First-principles data

Q: What does r2SCAN give for orthorhombic Ru2 Si4 Ti3 V1 (Amm2) (+3% uniaxial strain parallel to [010])?
A: The near-Fermi-level density of states (DOS, window half-width ≈ 0.2 eV) is 0.601 states/eV per atom, the spin polarization near the Fermi level is -8.80 %, the largest atomic spin magnetic moment is 1.347 Bohr magnetons, the energy difference ΔE with respect to the unstrained lattice is 12.06 meV/atom and the applied uniaxial stress (σ > 0 for tension) is 8.742 GPa.

Task: estimate the r2SCAN result for tetragonal As2 Ba2 O1 Pb2 (I4/mmm).
Answer: average volume per atom 29.3 A^3/atom

Task: estimate the optB88-vdW result for rhombohedral B2 Ba2 Co1 O6 (R-3m) (under biaxial strain of +2.4% in the (0001) plane).
Answer: spin polarization near the Fermi level -99.94 % and largest atomic spin magnetic moment 2.594 Bohr magnetons

Q: What does r2SCAN give for rhombohedral S2 Se1 Zn3 (R3m)?
A: The orientationally averaged effective hole mass (harmonic average) is 0.398 m₀.

Q: What does r2SCAN give for rhombohedral Co1 Cu2 W1 (R-3m)?
A: The average volume per atom is 12.9 A^3/atom.

Task: estimate the MS0 result for CaPd4O8 (R-3m) (remark: doubtful: it includes the strain energy of another functional's geometry).
Answer: E_form -0.97 eV/atom

Task: estimate the r2SCAN result for Bi2Si3O9 (P63/m) (-1.2% uniaxial strain along [1-100]).
Answer: a 6.775 angstrom, lattice parameter c 9.569 angstrom, density 5.607 g/cm³, average nearest-neighbour interatomic distance 1.695 angstrom, shortest bond length from Si to its first coordination sphere 1.612 angstrom and largest Si–ligand distance in the first coordination shell 1.649 angstrom

Q: What does PBEsol give for monoclinic Ir1 Ti5 (C2/m)?
A: The E_form is -0.35 eV/atom.

Q: What does LDA give for orthorhombic F3 Na1 V1 (Imma)?
A: The largest atomic spin magnetic moment is 2.638 Bohr magnetons.

Q: What does r²SCAN-L give for monoclinic Al1 As1 In2 N2 (Cm)?
A: The average volume per atom is 17.0 A^3/atom.

Q: What does r2SCAN give for orthorhombic Hg2 Pb3 Sn1 Te6 (Cmmm)?
A: The average volume per atom is 32.3 A^3/atom.

Task: estimate the B1WC result for trigonal zinc gallium sulfide (ZnGa2S4) (P-3m1) (constrained to the ZnIn2S4 lattice).
Answer: calculated min. direct gap 1.269 eV

Task: estimate the PBEsol result for orthorhombic ordered In0.25Sc0.75N (Imm2) (constrained to the GaSc3N4 lattice).
Answer: electron effective mass m* 0.57 m₀

Q: What does LDA give for hexagonal cuprous hydride (CuH) (P63mc)?
A: The average volume per atom is 7.5 A^3/atom.
Experiment gives it a volume of 8.36 Å³/atom (diffraction).

Q: What does r2SCAN give for monoclinic Hg1 Pb5 S6 (C2/m) (under biaxial strain of +1.6% in the (001) plane) (remark: doubtful)?
A: The orientationally averaged effective hole mass (harmonic average) is 0.422 m₀.

Task: estimate the r²SCAN+D3(BJ) result for NbF5 (P4/n) (at 3 GPa) (remark: doubtful).
Answer: orientationally averaged effective hole mass (harmonic average) 5.709 m₀

Q: What does PBEsol give for triclinic Cd2 O3 Te2 Zn3 (P1)?
A: The softest optical mode frequency at q = 0 (negative if unstable) is 61.03 cm^-1.

Q: What does rev-vdW-DF2 give for Sb3Te4 (R-3m) (at 4.5 GPa)?
A: The calculated bandgap is 0.00 eV.

Q: What does r2SCAN give for tetragonal C4 Cr4 Sc1 (I4/m) (+1% uniaxial strain parallel to [110])?
A: The average volume per atom is 10.3 A^3/atom.

Task: estimate the LDA result for Ca2Ni2O5 (P4/mmm) (+2.4% biaxial strain in the (110) plane).
Answer: calculated bandgap 0.00 eV

Q: What does r2SCAN give for Ni3In2Se2 shandite?
A: The E_form is -0.37 eV/atom.

Q: What does r2SCAN give for tetragonal Co2 Mo1 Ni1 (P4/mmm)?
A: The bulk elastic modulus is 274 GPa.

Q: What does r2SCAN give for HfNb2P (Cmcm)?
A: The E_form is -0.85 eV/atom.

Task: estimate the rVV10 result for rhombohedral Br1 C1 N1 (R3m).
Answer: softest optical mode frequency at q = 0 (negative if unstable) 137.6 cm^-1